Cs₂AgAuCl₆ (I4/mmm, #139), +2.4% uniaxial strain along [001]
functional: optB88-vdW
electron effective mass: 0.32 m_e

TaFe₆Al (P4/mmm, #123)
functional: LAK
remark: doubtful: it includes the strain energy of another functional's geometry
formation energy: 0.17 eV/atom

Co₄PtPd₃ (R3m, #160)
functional: MACE-MPA-0 (machine-learned potential)
lowest optical phonon at the zone centre (negative if imaginary): 39.40 cm⁻¹

ordered Hf₀.₅Ti₀.₅Zr₂Si₂ (P4/m, #83), +2% biaxial strain in the (001) plane, other dimensions held
functional: r²SCAN+SOC
density of states within about 0.2 eV of the Fermi level: 0.834 states/eV per atom
energy relative to the unstrained cell: 15.08 meV/atom
mean in-plane stress, positive in tension: 6.404 GPa

ordered Mg₀.₁₂₅Hg₀.₈₇₅Te (I-42m, #121)
functional: vdW-DF
remark: doubtful: it includes the strain energy of another functional's geometry
formation energy: -0.21 eV/atom

WF₄ (I4/mmm, #139)
functional: HSE06
computed band gap: 0.00 eV

cubic Na₃SbSe₄
functional: PBEsol
computed band gap: 0.86 eV

C₁₄H₈Se₂ (P2₁/c, #14), +1% biaxial strain in the (100) plane
functional: rVV10
computed smallest direct gap: 2.287 eV

Ag5Au2 (I4/mmm), -2% biaxial strain in the (100) plane
functional: HSE06
remark: doubtful
energy relative to the unstrained cell: 8.838 meV/atom

TaZrW₂C₄ (P2/m, #10)
functional: PET-OMAD-S (machine-learned potential)
remark: without LO-TO splitting
highest zone-center phonon: 721 cm-1

ZnCN₂ (P6₃/mmc, #194)
functional: EV93
remark: doubtful
hole mass (harmonic mean over directions): 1.154 m_e

C₆H₈FNTe₂ (P4₁, #76)
functional: rVV10
volume: 11.5 Å³/atom

AuCl₃ (P2₁/c, #14)
functional: B3LYP
computed band gap: 2.75 eV

Sc₂S₂Se (R-3m, #166)
functional: HSE03
computed smallest direct gap: 3.112 eV

MgCoNi₃O₈ (R-3m, #166), +1.5% biaxial strain in the (11-20) plane
functional: r²SCAN+rVV10
density of states within about 0.4 eV of the Fermi level: 0.646 states/eV per atom
energy relative to the unstrained cell: 3.327 meV/atom
mean in-plane stress, positive in tension: 3.526 GPa

PbSnS₂ (Amm2, #38), +2% biaxial strain in the (001) plane
functional: rVV10
hole mass (harmonic mean over directions): 0.235 m_e
energy relative to the unstrained cell: 7.372 meV/atom
mean in-plane stress, positive in tension: 2.256 GPa

Sn3Ge2Si3 (P3m1)
functional: PBEsol
volume: 25.7 Å³/atom

NbRh₂Al₆ (Fmmm, #69)
functional: PBEsol
density: 5.778 g/cm³
mean distance to the nearest neighbour: 2.587 Å
lattice constant a: 4.488 Å
lattice constant b: 8.700 Å
lattice constant c: 13.56 Å
mean distance from the Rh site to its 14 nearest neighbours: 2.836 Å

SrRuTeO₆ (P312, #149)
functional: r²SCAN
formation energy: -1.71 eV/atom

Cd₂HgC₃N₆ (C2/m, #12)
functional: PET-OMAD-S (machine-learned potential)
formation energy: 0.17 eV/atom

Pb₃Sn₃S₄Se₂ (C2/m, #12)
functional: PBEsol
volume: 25.5 Å³/atom

Ga₂STe₂ (C2/m, #12), +2.4% shear strain between [001] and [010]
functional: LDA
hole mass (harmonic mean over directions): 0.387 m_e

Ag₂CuInS₄ (Fmm2, #42)
functional: r²SCAN
volume: 21.9 Å³/atom

TiSi₃C₄ (Amm2, #38)
functional: PBEsol
lowest optical phonon at the zone centre (negative if imaginary): 184.6 cm⁻¹

C₈H₁₈N₂Se₄ (C2/m, #12)
functional: r²SCAN+D3(BJ)-ATM
volume: 11.8 Å³/atom

TaZr₂C₂ (P6₃/mmc, #194)
functional: PET-OMat-S (machine-learned potential)
volume: 14.9 Å³/atom

Li₂MgI₄ (Cmmm, #65)
functional: RS-DDH
computed band gap: 5.08 eV

Rh₅Pt₄ (I4/mmm, #139), +0.75% uniaxial strain along [110]
functional: r²SCAN
lattice constant a: 8.229 Å
lattice constant c: 3.853 Å
density: 16.48 g/cm³
mean distance to the nearest neighbour: 2.704 Å
shortest distance from Rh to its first shell of neighbours: 2.670 Å
longest distance from Rh to its first shell of neighbours: 2.779 Å

RhInCu₂ (Pmm2, #25), on the lattice of RhAgCu2
functional: PBEsol
bulk modulus: 210 GPa

HCdOF (Pmn2₁, #31)
functional: G0W0+BSE
binding energy of the lowest direct exciton: 0.644 eV
energy of the lowest bright exciton: 3.724 eV
refractive index at 589 nm with excitons: 1.712

C₁₈H₁₀Cl₂O₂S₂ (P-1, #2), at 4 GPa
functional: r²SCAN50
computed band gap: 4.14 eV
experimental value: C18H10Cl2O2S2 (P-1) at ambient pressure: optical gap 2.08 eV (295 K, optical spectroscopy)

RaSr₂PdO₅ (Immm, #71)
functional: PBEsol
volume: 15.3 Å³/atom